DFT results

According to r2SCAN, trigonal CsLi3O2 (space group P-3m1) (remark: doubtful) has a directional harmonic mean hole mass ⟨1/m_h*⟩⁻¹ of 5.013 m₀.
At the PBEsol level, monoclinic Tl2SrPbI6 (space group C2/m) (biaxial ε_∥ = -3%, (001) plane) shows a calculated E_gap of 2.3 eV.
According to PBEsol, orthorhombic Mo2RhPt (space group Pmm2) (biaxial ε_∥ = -1.6%, (100) plane) has a longest Mo bond length in the first coordination shell of 2.832 Å and a perpendicular strain ε_⊥ along the (100) normal of 2.184 %.
At the PBEsol level, orthorhombic TaSnS2Te2 (space group Imm2) shows a D_calc of 6.089 g/cm^3, an average nearest-neighbour interatomic distance of 2.583 Å, an a-axis length of 7.085 Å, a lattice parameter b of 8.238 Å, a cell parameter along the c axis of 11.57 Å and a mean distance between the tantalum site and the 3 closest atoms of 2.405 Å.
At the PBEsol level, PbIn (space group R-3m) shows a cell volume per atom of 28 Å³/atom.
Measurements on unstrained H3Cu2O3Cl (R-3m) find a = 6.827, c = 14.041 Å (diffraction). According to r2SCAN, H3Cu2O3Cl (space group R-3m) (+0.8% biaxial strain in the (10-10) plane) has a cell parameter along the c axis of 13.86 Å and an average nearest-neighbour interatomic distance of 1.331 Å.
Experiment gives unstrained SrTiO3 (cubic perovskite, Pm-3m) a highest zone-centre phonon of 546.1 cm⁻¹ (single crystal, 300 K, FTIR reflectivity). At the PBE level, cubic strontium titanate (uniaxial strain ∥ [001]: +0.5%) (remark: without LO-TO splitting) shows a maximum zone-center phonon frequency (no LO-TO splitting) of 509 cm-1.
According to r2SCAN, trigonal InAl2As2P (space group P3m1) has a bulk modulus K of 73 GPa.
According to LAK, CdAlInTe4 (space group I-4) has a directional harmonic mean hole mass ⟨1/m_h*⟩⁻¹ of 0.323 m₀.
According to PBEsol, orthorhombic HfSn2SiO8 (space group Cmmm) has a cell volume per atom of 11 Å³/atom.
According to TASK, monoclinic manganese phosphorus trisulfide (MnPS3) (space group C2/m) (biaxial ε_∥ = +2.4%, (001) plane) has a magnetic moment per atom of 0.0 Bohr magnetons per atom.
According to MACE-MPA-0 (machine-learned potential), orthorhombic titanium orthosilicate (TiSiO4) (space group Cmmm) has a Voigt–Reuss–Hill shear modulus of 153.7 GPa and a VRH Young's modulus of 382.3 GPa.
At the MACE-MPA-0 (machine-learned potential) level, tetragonal PtCd4 (space group P4/nbm) shows a cell volume per atom of 23 Å³/atom.
At the HSE06@PBE level, SiAsCl (space group Ima2) (at 1 GPa) shows a calculated min. direct gap of 1.643 eV.
At the PET-OMat-S (machine-learned potential) level, a 2D form of SnZrTe4 (strained +1% along both in-plane axes) shows an energy difference ΔE with respect to the unstrained lattice of 1.351 meV per atom and a mean normal membrane stress (tension positive) of 0.435 N/m.
At the PET-OMAD-S (machine-learned potential) level, RbKBrI (space group P4/mmm) (+2.4% biaxial strain in the (001) plane) shows an energy difference ΔE with respect to the unstrained lattice of 4.423 meV per atom and a mean biaxial stress (tension positive) of 0.657 GPa.
According to PBEsol, orthorhombic WCoSi (space group Amm2) (uniaxial strain ∥ [010]: -1.6%) has a density of states within about 0.4 eV of the Fermi energy of 0.595 states/eV per atom.
At the vdW-DF level, wurtzite SiGe shows a cell volume per atom of 23 Å³/atom.
At the PBEsol level, Pb2Ge5Si5 (space group P3m1) (+1.6% biaxial strain in the (0001) plane, other dimensions held) shows a density of states within about 0.4 eV of the Fermi energy of 0.117 states/eV per atom, an energy difference ΔE with respect to the unstrained lattice of 5.640 meV per atom and a mean biaxial stress (tension positive) of 2.296 GPa.
As measured, Cd0.5Ca0.5O (alloy, Fm-3m) has an optical gap of 2.83 eV. According to HSE06@PBE, tetragonal CaCdO2 (space group P4/mmm) has a calculated min. direct gap of 2.569 eV.
According to PBEsol, trigonal CoMnTe2 (space group P-3m1) has a magnetic moment per atom of 0.7 Bohr magnetons per atom.
At the LDA level, trigonal Sn4C3Ge (space group P3m1) shows a density of states within about 0.2 eV of the Fermi energy of 0.237 states/eV per atom.
According to AM05, FePtNi2 (space group P-6m2) has a magnetic moment per atom of 1.1 Bohr magnetons per atom.
At the PBEsol level, cubic CdZnIn4O8 (space group F-43m) (uniaxial strain ∥ [001]: +0.75%) shows a cell volume per atom of 14 Å³/atom.
According to PBEsol, cubic Ca3In (space group Fm-3m) has a density of states within about 0.2 eV of the Fermi energy of 0.689 states/eV per atom and an average electron speed at the Fermi level of 4.103 10⁵ m/s.
Measurements on unstrained Tl2CdSnTe4 (I-42m) find a volume of 32.02 Å³/atom (175 K, diffraction). According to PBE, tetragonal Tl2CdSnTe4 (space group I-42m) (uniaxial strain ∥ [110]: -1.5%) has a cell volume per atom of 34 Å³/atom.
At the PBE+U level, rhombohedral Li4Mn3O8 (space group R-3m) shows a max. atomic spin moment m_s of 3.120 μB.
At the PBEsol level, monoclinic Ge3Si3N8 (space group C2) (biaxial ε_∥ = -0.8%, (001) plane) shows a cell volume per atom of 10 Å³/atom.
According to PBEsol, hexagonal CuNi (space group P-6m2) has a ΔE_f of 0.0 eV atom⁻¹.
At the PBEsol level, orthorhombic Ti2ZnSn (space group Pmmm) (4.5 GPa) shows a density of states within about 0.2 eV of the Fermi energy of 0.733 states/eV per atom and an average electron speed at the Fermi level of 3.313 10⁵ m/s.
At the MACE-MPA-0 (machine-learned potential) level, monoclinic CoNi3GeSi3 (space group Pm) shows a Voigt–Reuss–Hill shear modulus of 73.02 GPa and a VRH Young's modulus of 190.3 GPa.
At the rev-vdW-DF2 level, PdBrCl (space group Cc) (+1% uniaxial strain along [100]) shows an a-axis length of 12.48 Å, a lattice parameter b of 3.847 Å, a cell parameter along the c axis of 6.456 Å, a D_calc of 4.858 g/cm^3, an average nearest-neighbour interatomic distance of 2.374 Å and a shortest Pd–neighbor distance in the first coordination shell of 2.340 Å.